We ran r2SCAN+D3(BJ) on rhombohedral LaI3 in #148 and found that its calculated band gap is 3.31 eV. In experiments on LaI3 (Cmcm), the band gap is 3.3 eV. We ran LDA on cubic ZnMn (110) in #221 (17.0 Å thick film) (remark: not the ground state) and found that its density of states within about 0.2 eV of the Fermi level is 0.771 states/eV per atom, its spin polarisation near the Fermi level is -61.59 % and its largest spin moment on one atom is 3.136 μB. We ran rVV10 on a freestanding sheet of orthorhombic Ge2SSe in #26 (1-layer slab) and found that its electron affinity is 3.44 eV. We ran PBE+D3(BJ) on a sheet of SnCuO2 in P4mm (4 layers) and found that its cleavage energy is 0.40 J/m2. We ran GGA-PBE on orthorhombic WHf in #65 and found that its formation energy is 0.18 eV/atom. When hexagonal CuPdP in #189 is calculated with GGA-PBE, the density of states within about 0.4 eV of the Fermi level is 0.406 states/eV per atom. We ran LDA on tetragonal AlSc4N5 (110) in #139 (8.9 Å thick film) and found that its ionization potential is 3.68 eV. We ran GGA-PBE on the neutral Ag vacancy in orthorhombic CuAgO in #67 (24-atom supercell, referenced to the pure elements) and found that its formation energy is 0.45 eV.